Simulation summary

UO(AsO4) [C2/c, monoclinic] / r2SCAN+U / largest spin moment within a sphere 0.89 μB / mean spin splitting in the top 1 eV of filled states 0.005 eV / mean spin splitting in the bottom 1 eV of empty states 0.031 eV
CdCl2-type nickel diiodide / r2SCAN+U+rVV10 / largest spin moment within a sphere 1.52 μB [lab value: ordered moment = 1.6 μB (for Ni, 4.2 K, neutron diffraction)]
Ba2NiPt4Sb3 [P-4m2, tetragonal] / r2SCAN meta-GGA / largest spin moment within a sphere 1.01 μB
MnTiTaO6 [P42nm, tetragonal] / r2SCAN+U / largest spin moment within a sphere 3.38 μB / best other order less best altermagnet -14 meV per magnetic atom
K3Cu2HP4O14 [P-1] / r2SCAN+U / largest spin moment within a sphere 0.76 μB
MnTeS4 [P2/m, monoclinic] / r2SCAN+rVV10 / largest spin moment within a sphere 2.92 μB
CaMnIn2Cl6 [R-3, rhombohedral] / r2SCAN+U+rVV10 / largest spin moment within a sphere 4.48 μB
Cs3Sr2USe6 [C2/m] / r2SCAN+rVV10 / largest spin moment within a sphere 1.35 μB
Mn5FeRh6 [Immm] / r2SCAN meta-GGA / largest spin moment within a sphere 3.91 μB
FePt9Zn2 [P4/mmm, tetragonal] / r2SCAN meta-GGA / largest spin moment within a sphere 3.54 μB
Y4MnIn [C2/m, monoclinic] / r2SCAN meta-GGA / largest spin moment within a sphere 3.43 μB
AgMnOS [P4/nmm] / r2SCAN meta-GGA / largest spin moment within a sphere 3.61 μB